1. orthorhombic Ag2SO4 [Fddd]: GGA-PBE volume per atom 14.8 Å3/atom; vs measured: volume = 13.40 Å³/atom (diffraction)
2. potassium metatitanate [Cmcm]: GGA-PBE volume per atom 16.4 Å3/atom
3. Mn<sub>4</sub>Sr<sub>4</sub>O<sub>11</sub> [Amm2]: GGA-PBEsol volume per atom 11.9 Å3/atom
4. Lu<sub>2</sub>BaS<sub>4</sub> [Cmcm]: r²SCAN+rVV10 volume per atom 24.3 Å3/atom; vs measured: Lu2BaS4 (Pnma): volume = 24.44 Å³/atom (293 K, diffraction)